Computed values

* Pt5PdSe12 (space group No. 12): HSE06+D3(BJ) average DOS within approximately ±0.4 eV of the Fermi level 0.104 states/eV per atom
* Zr2CuTe4 (space group No. 141): SG4 average DOS within approximately ±0.4 eV of the Fermi level 0.458 states/eV per atom
* Ta3W3C2N4 (space group No. 156): PBEsol average DOS within approximately ±0.4 eV of the Fermi level 0.177 states/eV per atom
* Pd2Cd (space group No. 2): PBEsol average DOS within approximately ±0.4 eV of the Fermi level 0.537 states/eV per atom
* Ir3Rh5 (space group Pmm2), neutral Ir vacancy (site 1 of 2), 32-atom cell: BLYP average DOS within approximately ±0.4 eV of the Fermi level 1.244 states/eV per atom
* tetragonal spinel MnV2O4 (space group No. 141): PBEsol (remark: not the ground state) average DOS within approximately ±0.4 eV of the Fermi level 0.808 states/eV per atom, spin polarisation near the Fermi level 66.12 %, maximum site-projected spin moment 3.939 μB [measured: MnV2O4 (Fd-3m): ordered moment 4.2 μB (for Mn, roughly, at 5 K, by neutron diffraction, on a powder)]
* Zr4Ta2C5 (space group No. 12), Ge atom occupying a C lattice site (site 2 of 3), 1-in-15 replacement: HSEsol average DOS within approximately ±0.4 eV of the Fermi level 0.239 states/eV per atom
* PdCuZnAl (space group No. 99), Li atom occupying a Zn lattice site, 1-in-8 replacement: r2SCAN average DOS within approximately ±0.4 eV of the Fermi level 0.264 states/eV per atom
* Ti6ZnSn (space group P4/mmm): HSE06 average DOS within approximately ±0.4 eV of the Fermi level 0.812 states/eV per atom
* ordered Mg7In0.5Ga0.5 (space group No. 123), Pb atom occupying a Ga lattice site, 1-in-4 replacement: HSE06 (remark: doubtful) average DOS within approximately ±0.4 eV of the Fermi level 0.339 states/eV per atom
* FePd2O6, neutral Fe-site vacancy in a sheet, 36-site supercell: HSE06 average DOS within approximately ±0.4 eV of the Fermi level 0.071 states/eV per atom, spin polarisation near the Fermi level 32.68 %, total magnetization of the cell 10 μB, maximum site-projected spin moment 2.993 μB
* Mg6RhIn2 (space group No. 157), Ga atom occupying an In lattice site, 1-in-12 replacement: r2SCAN (remark: doubtful) average DOS within approximately ±0.4 eV of the Fermi level 0.351 states/eV per atom
* Ba3Hf2BiO9 (space group No. 147), Y atom occupying a Ba lattice site (site 2 of 2), 1-in-9 replacement: HSE06 (remark: doubtful: the average over energy may be far from the value at the Fermi level itself, and can even change the other way) average DOS within approximately ±0.4 eV of the Fermi level 0.173 states/eV per atom
* Hf5MoSi4 (space group No. 83), neutral Hf interstitial, 30-site supercell: r2SCAN average DOS within approximately ±0.4 eV of the Fermi level 0.467 states/eV per atom
* AgAu3In8 (space group No. 89): SG4 (remark: doubtful) average DOS within approximately ±0.4 eV of the Fermi level 0.336 states/eV per atom
* NbPdSi (space group No. 62), Pb atom occupying a Nb lattice site, 12.5% Pb-doped: HSE06 average DOS within approximately ±0.4 eV of the Fermi level 0.445 states/eV per atom
* IrPt3Ge4 (space group No. 6): r²SCAN+D3(BJ)-ATM+SOC average DOS within approximately ±0.4 eV of the Fermi level 0.261 states/eV per atom
* NbCr6SnGe5 (space group No. 187): r2SCAN average DOS within approximately ±0.4 eV of the Fermi level 0.860 states/eV per atom
* Hf2Zr2MoC5 (space group No. 160), neutral Mo on the Zr site (site 2 of 2), 30-site supercell: r2SCAN average DOS within approximately ±0.4 eV of the Fermi level 0.265 states/eV per atom
* MgCdPt3Si (space group R3m): optB88-vdW (remark: doubtful: the average over energy may be far from the value at the Fermi level itself, and can even change the other way) average DOS within approximately ±0.4 eV of the Fermi level 0.260 states/eV per atom
* ordered W0.5Mo0.5Ni (space group No. 123), Fe atom occupying a W lattice site, 1-in-8 replacement: r²SCAN+rVV10 average DOS within approximately ±0.4 eV of the Fermi level 0.893 states/eV per atom, spin polarisation near the Fermi level -1.92 %, maximum site-projected spin moment 2.934 μB
* SrCoGe2 (space group No. 166), neutral Ge-site vacancy, 32-site supercell: PBEsol average DOS within approximately ±0.4 eV of the Fermi level 0.758 states/eV per atom, spin polarisation near the Fermi level -13.07 %, maximum site-projected spin moment 0.537 μB
* Cr4AuGaC2 (space group No. 187), Se atom occupying a C lattice site, 1-in-8 replacement: BEEF-vdW (remark: doubtful: the cells may be in different spin or electronic states, so their differences needn't come from the stated change) average DOS within approximately ±0.4 eV of the Fermi level 0.950 states/eV per atom
* ordered Ta0.75Nb0.25S2 (space group No. 166): r2SCAN average DOS within approximately ±0.4 eV of the Fermi level 0.472 states/eV per atom
* IrCu2Al3 (space group No. 123): LDA average DOS within approximately ±0.4 eV of the Fermi level 0.319 states/eV per atom
* tin(II) sulfide (space group No. 38), Al atom occupying a Sn lattice site (4-fold site), 8.33% Al-doped: TM average DOS within approximately ±0.4 eV of the Fermi level 0.184 states/eV per atom
* PtAu5Zn2 (space group No. 166), pair in the far arrangement: PBEsol average DOS within approximately ±0.4 eV of the Fermi level 0.349 states/eV per atom
* TaNb3W2C3 (space group No. 156): BLYP average DOS within approximately ±0.4 eV of the Fermi level 0.409 states/eV per atom
* AuCuIn2Sn4 (space group No. 156), neutral In on the Cu site, 32-site supercell: HSE06 (remark: doubtful: the cell, or its vacuum, may be too small for this result) average DOS within approximately ±0.4 eV of the Fermi level 0.359 states/eV per atom
* CaPtPdAl2 (space group No. 129), neutral Pt on the Al site (4-fold site), 30-site supercell: SOGGA average DOS within approximately ±0.4 eV of the Fermi level 0.456 states/eV per atom
* Ca2Pt3Sn (space group No. 166), Al atom occupying a Pt lattice site, 1-in-12 replacement: HSE06 average DOS within approximately ±0.4 eV of the Fermi level 0.371 states/eV per atom
* Mo3Rh (space group No. 223): OFR2 average DOS within approximately ±0.4 eV of the Fermi level 1.158 states/eV per atom